Calculated properties

1. Hf4TaSb4 (I4/m): r²SCAN theoretical density 10.48 g/cm3, mean nearest-neighbour (NN) spacing 2.910 Å, cell length a 10.76 Å, lattice constant c 3.784 Å, mean interatomic distance between hafnium and its 12 nearest neighbouring atoms 3.204 Å, mean interatomic distance between tantalum and its 12 nearest neighbouring atoms 3.063 Å
2. Al6GaYN8 (No. 111), neutral aluminum monovacancy (site 2 of 3), 32-atom supercell, elemental reference states: r²SCAN defect formation enthalpy ΔHf 8.36 eV
3. Ru4VGe3 (100) surface (No. 139), 10.6 Å slab: r2SCAN+D3(BJ)-ATM work function 4.71 eV
4. Zn4CdSe2Te3 (No. 8): vdW-DF2 effective mass of electrons 0.06 mₑ
5. Au2AgCsSe2 (No. 12), neutral gold-on-cesium antisite defect, 36-atom host supercell: LC-ωPBE computed largest energy gap near the Fermi level 6.649 eV, computed highest occupied to lowest unoccupied eigenvalue gap 6.649 eV
6. InPd4Gd (No. 216): PBEsol theoretical density 10.96 g/cm3, mean nearest-neighbour (NN) spacing 2.800 Å, cell length a 7.506 Å, mean interatomic distance between palladium and its 6 nearest neighbouring atoms 2.654 Å
7. Sc4AsSb2Bi (P2/m): r²SCAN cell length a 7.119 Å, length of lattice vector b 4.099 Å, lattice constant c 7.143 Å
8. wolframite-type gallium orthotantalate, substitutional sodium impurity at the tantalum site, 1 out of 8: r2SCAN+rVV10 computed largest energy gap near the Fermi level 2.950 eV, computed highest occupied to lowest unoccupied eigenvalue gap 0.000 eV [expt.: undoped GaTaO4 (P2/c): band gap 4.61 eV (powder, diffuse reflectance)]
9. Na2LiIrCl6 (R3), neutral Li vacancy, 40-atom cell: r²SCAN M_tot per cell 1 μB, maximum local spin moment 0.187 μB
10. MoNb2N3 (No. 187): r²SCAN near-Fermi-level density of states (DOS, window half-width ≈ 0.4 eV) 0.393 states/eV per atom
11. GeCu2O4 (No. 15): r2SCAN+rVV10 maximum local spin moment 0.691 μB [expt.: GeCu2O4 (I41/amd): ordered moment 0.89 μB (for Cu, roughly, at 2 K, by neutron diffraction, on a powder)]
12. SnGeTe3 (Ima2), (010) surface, 12.6 Å film: HSE12 (remark: doubtful: it includes the strain energy of another functional's geometry) surface energy σ 0.05 J/m2
13. Al4PdIr2La (10-10) surface (No. 166), 6.1 Å slab: BLYP near-Fermi-level density of states (DOS, window half-width ≈ 0.2 eV) 0.614 states/eV per atom
14. delafossite silver indium oxide, substitutional scandium impurity at the indium site, 1 out of 7: MS-B86bl (remark: doubtful: it includes the strain energy of another functional's geometry) substitution energy -4.87 eV
15. WNb2CN2 (No. 187), substitutional phosphorus impurity at the nitrogen site, 1 out of 8: PBEsol near-Fermi-level density of states (DOS, window half-width ≈ 0.4 eV) 0.264 states/eV per atom
16. YLa4Se5 (001) surface (No. 87), 11.9 Å slab: HSE12s (remark: doubtful) near-Fermi-level density of states (DOS, window half-width ≈ 0.2 eV) 0.484 states/eV per atom